DFT results

MnNiI$_{4}$ (space group R$\bar{3}$m, rhombohedral) was studied in r²SCAN+rVV10, where its formation energy equals -0.57 eV/atom.
Within DFT (PBE), Ir$_{4}$Ce$_{2}$Si$_{3}$P (space group P4mm, tetragonal) is found to have a density of 11.52 g/cm³, an energy above competing phases of 26 meV/atom, a cohesive energy of 6.54 eV/atom and a states at Fermi level of 0.82 per eV per atom.
CoK$_{5}$O$_{2}$Se (space group P4/mmm, tetragonal) was studied in a test of r²SCAN+rVV10's magnetic order (no splitting calculated), where its mean altermagnetic splitting in HSE06 equals 0.000 eV.
Ir$_{2}$CeSi (space group I4$_{1}$/amd, tetragonal) was studied in DFT (PBE), where its largest atomic moment equals 0.42 μB, its magnetisation equals 0.07 T, its size of the spin polarisation at Fermi level equals 58 % and its lead of parallel spins over the best other order equals 1 meV per magnetic atom.
TaOsLi$_{4}$O$_{7}$ (space group P1, triclinic) was studied in r2SCAN meta-GGA, where its largest atomic moment equals 1.25 μB, its magnetisation equals 0.00 T and its lead of parallel spins over the best other order equals -15 meV per magnetic atom.
Within r2SCAN meta-GGA, Ba3BN3 (space group P4/mmm) is found to have a volume of 21.1 Å³/atom.
Within r²SCAN+rVV10, TlOBr (space group Pmmn) (orbitals: Br O Tl) is found to have a share of Tl p at the bottom of a free layer's empty states of 1 %.
Li$_{5}$GeN$_{3}$ (space group C222$_{1}$, orthorhombic) was studied in r2SCAN meta-GGA, where its bulk modulus equals 88 GPa.
La2CoSn4 (space group P-1) was studied in r2SCAN meta-GGA, where its density equals 7.24 g/cm³, its energy above competing phases equals -6 meV/atom, its cohesive energy equals 4.29 eV/atom and its states at Fermi level equals 0.35 per eV per atom.
SnCuSc (space group P6$_{3}$mc, hexagonal) was studied in DFT (PBE), where its volume equals 19.4 Å³/atom.
TiBeB2 (space group Cmcm) was studied in r2SCAN meta-GGA, where its formation energy equals -0.79 eV/atom.
Within HSE06 hybrid DFT, Li$_{2}$WO$_{4}$ (lithium tungstate) (space group R$\bar{3}$, rhombohedral) is found to have a theoretical least direct gap of 6.94 eV, a density of 4.53 g/cm³ and an energy above competing phases of -57 meV/atom.
HfOs$_{2}$Si (space group Fm$\bar{3}$m, cubic) was studied in r2SCAN meta-GGA, where its density equals 16.43 g/cm³, its energy above competing phases equals 161 meV/atom and its cohesive energy equals 7.34 eV/atom.
Within DFT (PBE), FeCuCl$_{4}$ (space group P$\bar{4}$2c, tetragonal) is found to have a volume of 27.2 Å³/atom.
Within r2SCAN meta-GGA, UPtO$_{4}$ (space group P2$_{1}$/c, monoclinic) is found to have a formation energy of -2.26 eV/atom.
Within r²SCAN+D4, PtC2O2Cl2 (space group P-1) is found to have a theoretical band gap of 3.43 eV.
TaTiRa$_{2}$O$_{6}$ (space group Fm$\bar{3}$m, cubic) was studied in HSE06 hybrid DFT, where its volume equals 14.0 Å³/atom.
Within r²SCAN fit to orders, Monte Carlo, BaNiF$_{4}$ (barium nickel fluoride) (space group R3m, rhombohedral) (transition: Curie) is found to have a Curie temperature by the fit to orders of 120 K.
Within r2SCAN meta-GGA, Heusler AlHfCo$_{2}$ is found to have a magnetic moment of 0.00 μB/atom. In experiments on it, the saturation moment per atom is 0.205 μB.
Within r2SCAN meta-GGA, AgLi$_{2}$Ge (space group R$\bar{3}$m, rhombohedral) is found to have a magnetic moment of 0.00 μB/atom.
LaBiMoO6 (space group Pcca) was studied in r²SCAN+U, where its volume equals 14.6 Å³/atom.
SnAg$_{2}$Br$_{6}$ (space group R$\bar{3}$, rhombohedral) was studied in HSE06 hybrid DFT, where its theoretical band gap equals 1.99 eV.
Within HSE06 hybrid DFT, Zr$_{2}$SrBaO$_{6}$ (space group I$\bar{4}$2m, tetragonal) is found to have an electronic permittivity of 4.14, a lowest optical vibration at Γ of -49 cm⁻¹ and a highest vibration at Γ, with the longitudinal shift of 806 cm⁻¹.
TiCsF$_{5}$ (space group C2/m, monoclinic) was studied in r2SCAN meta-GGA, where its density equals 3.78 g/cm³ and its cohesive energy equals 4.96 eV/atom.
Within r2SCAN meta-GGA, VC (space group P63/mmc) is found to have a density of 5.88 g/cm³, an energy above competing phases of 110 meV/atom, a cohesive energy of 6.64 eV/atom and a states at Fermi level of 0.58 per eV per atom. Experiment gives VC (NaCl type, Fm-3m) a cohesive energy of 7.315 eV per atom. Experiment gives VC (cubic, Fm-3m) a density of 5.649 g/cm³.
Within DFT (PBE), W2IrB6 (space group Cmcm) is found to have a volume of 9.4 Å³/atom.
NaOH (space group Ama2) was studied in HSE06 hybrid DFT, where its theoretical band gap equals 5.69 eV.
Within r2SCAN meta-GGA, tolbachite (copper(II) chloride) is found to have a volume of 22.9 Å³/atom. Experiment gives it a volume of 21.92 Å³/atom (diffraction).
In$_{2}$Hg$_{3}$Te$_{4}$ (space group C2/c, monoclinic) was studied in r²SCAN+rVV10, where its volume equals 32.0 Å³/atom.
K$_{4}$V$_{2}$O$_{7}$ (potassium pyrovanadate) (space group P$\bar{1}$, triclinic) was studied in r2SCAN meta-GGA, where its density equals 2.72 g/cm³ and its cohesive energy equals 4.98 eV/atom.
Rb3Au7 (space group Cmmm) was studied in HSEsol, where its formation energy equals -0.19 eV/atom.
ThBiCeF$_{4}$ (space group P6$_{3}$mc, hexagonal) was studied in r²SCAN+U (remark: the magnetic order is undecided), where its magnetic moment equals 0.14 μB/atom.